- PdTa (P4/nmm), +3% biaxial strain in (001), no Poisson relaxation: r²SCAN+rVV10 mean density of states in a window of roughly ±0.2 eV centred on EF 0.516 states/eV per atom, Fermi velocity averaged over the Fermi surface 4.654 10⁵ m/s, strain energy 43.23 meV per atom, average in-plane stress (tensile positive) 13.26 GPa
- LiCsI2 (P4/nmm), uniaxial strain ∥ [001]: +1.5%: DFT (PBEsol) computed electronic band gap 3.45 eV
- LuBa2O3Br (P4/nmm): DD-r²SCANH computed electronic band gap 5.98 eV
- InAl3Mn2 (Fmmm): PBEsol+DMFT largest persistent d-electron local moment in the paramagnet 1.695 μ_B, instantaneous d-shell moment (maximum over sites) 2.497 μ_B, quasiparticle mass enhancement 3.859
- ZnAl3Ca (I4mm): DFT (r2SCAN) ΔEf -0.32 eV atom⁻¹
- hexagonal Na3P (P63/mmc): DFT (PBEsol) K0 26 GPa; vs measured: bulk modulus = 26.5 GPa (hexagonal Na3As-type, powder, 300 K, XRD pressure-volume data)
- Ca2BiSb2 (Immm): MACE-MPA-0 (machine-learned potential) K0 39 GPa
- ZnLiRbF6 (P312), lattice fixed to that of RbLiHgF6: DFT (PBEsol) lowest optical phonon frequency at Γ (imaginary shown as negative) 53.22 1/cm
- Pd2Mn (Immm): DFT (r2SCAN) (remark: not the ground state) magnetic moment per atom 1.56 μB/atom
- AlCuTa2 (I4/mmm): SOGGA mean density of states in a window of roughly ±0.2 eV centred on EF 0.453 states/eV per atom, Fermi velocity averaged over the Fermi surface 4.931 10⁵ m/s, free-carrier plasma energy averaged over all directions 5.399 eV, free-carrier plasma energy in the ab plane 6.258 eV, product of resistivity and electron mean free path, averaged over directions 10.92 10⁻¹⁶ Ω m², in-plane ρλ product 8.293 10⁻¹⁶ Ω m²
- TiSrSb (I4/mmm), +1% biaxial strain in (110), no Poisson relaxation: hybrid DFT (HSE06) (remark: without LO-TO splitting) highest-frequency Γ mode without LO–TO splitting 227 1/cm
- Cd2Sn2S3Se (Cm): DFT (PBEsol) K0 38 GPa
- GaZnBa (P-6m2): vdW-DF3-opt1 atomic volume 27.4 Å^3/atom
- ZnCsAs (P6_3/mmc): DFT (PBEsol) computed electronic band gap 0.39 eV
- Bi2BaO4 (R-3m): optB88-vdW lowest optical phonon frequency at Γ (imaginary shown as negative) 32.10 1/cm
- Cu2GeS2Te (Imm2), +1% uniaxial strain along [010]: hybrid DFT (HSE06) computed electronic band gap 1.11 eV
- ScLaCS (R3m): DFT (PBEsol) elastic stiffness coefficient c44 65.51 GPa, isotropic Poisson ratio (VRH) 0.299, aggregate compressional wave velocity VP 5.733 km/s, aggregate shear-wave velocity VS 3.070 km/s, θD from elastic constants 385.9 K
- YMg5 (Cmmm), shear strain of +3.6% between the [001] and [100] directions: MEAM (force field) strain energy 2.433 meV per atom, shear stress component 0.898 GPa
- AlLa2Mg (Fm-3m), lattice fixed to that of MgY2Al: DFT (LDA) lowest optical phonon frequency at Γ (imaginary shown as negative) 145.4 1/cm
- W2Ta3 (R-3m): PET-OMat-S (machine-learned potential) (remark: without LO-TO splitting) highest-frequency Γ mode without LO–TO splitting 175 1/cm
- LiO8 (Cm), at 6 GPa: hybrid DFT (HSE06) mean density of states in a window of roughly ±0.2 eV centred on EF 0.139 states/eV per atom
- B6Sb5P (P31m), +4.5% shear strain between [11-20] and [0001]: DFT (r2SCAN) lowest optical phonon frequency at Γ (imaginary shown as negative) 103.3 1/cm
- TaAlSr2O6 (I4/m): DFT (PBEsol) ε(0) 25.5; vs measured: Sr(Al0.5Ta0.5)O3 (alloy, cubic, ordered, Fm-3m): static permittivity = 11.78
- ZnSmMg (P-62m): PET-OMat-S (machine-learned potential) elastic stiffness coefficient c44 31.80 GPa, isotropic Poisson ratio (VRH) 0.359, aggregate compressional wave velocity VP 3.505 km/s, aggregate shear-wave velocity VS 1.645 km/s, θD from elastic constants 191.8 K